Simulation summary

When CdHgZnTe3 (Imm2) is calculated with HSE06@PBE (remark: doubtful: differences from other cells or methods may come from unequal k-meshes, smearings or other settings), the calculated lowest direct band-gap energy E_dir is 1.064 eV.

When CuTe2Br (P21/c) (in the CuTe2I lattice) is calculated with PBE+D3(BJ), the calculated lowest direct band-gap energy E_dir is 0.720 eV. As measured, unstrained CuTe2Br (P21/c) has an optical gap of 1.2 eV (single crystal, 298 K, spectral reflectance).

We ran GW (G₀W₀@PBE) on GaAlN2 (P4/mmm) and found that its calculated lowest direct band-gap energy E_dir is 2.905 eV.

When InGaAlP3 (P3m1) (+3.6% shear strain between [1-100] and [0001]) is calculated with HSE06@PBE, the calculated lowest direct band-gap energy E_dir is 1.712 eV.

When TiSi2O6 (C222) is calculated with PBE0, the calculated lowest direct band-gap energy E_dir is 6.663 eV.

We ran GGA-PBEsol on AsGa2N3 (Imm2) (remark: doubtful: the gap is so narrow that the bands may be crossed or inverted) and found that its calculated lowest direct band-gap energy E_dir is 0.262 eV.

When W5S6Se4 (Cm) is calculated with PBE+D3(BJ), the calculated lowest direct band-gap energy E_dir is 1.339 eV.

When CsCu2Br3 (Cmcm) is calculated with PBEsol0, the calculated lowest direct band-gap energy E_dir is 3.683 eV. When CsCu2Br3 (Cmcm) is measured, the optical gap is 3.89 eV (powder, photoluminescence excitation peak at room temperature).

When CdIn2Se4 (P-42m) ((001) biaxial strain, ε = +1%) is calculated with HSE06@PBE, the calculated lowest direct band-gap energy E_dir is 1.661 eV. Measurements on unstrained CdIn2Se4 (α, P-42m) find a smallest direct gap of 1.65 eV (thermoreflectance).

We ran HSE on ScGa3N4 (Pm) and found that its calculated lowest direct band-gap energy E_dir is 3.452 eV.

We ran GW (G₀W₀@PBE) on alpha-quartz SiO2 (P3221) (+3% uniaxial strain along [1-100]) and found that its calculated lowest direct band-gap energy E_dir is 8.979 eV. When unstrained SiO2 (P42/mnm) is measured, the optical gap is 8.75 eV (single crystal, 290 K, optical absorption threshold).

When monoclinic GaAlO3 ((001) biaxial strain, ε = -2%) is calculated with vdW-DF2, the calculated lowest direct band-gap energy E_dir is 4.038 eV. In the lab, GaAlO3 (alloy, R-3c) shows a band gap of 6.45 eV (film, XPS energy-loss onset).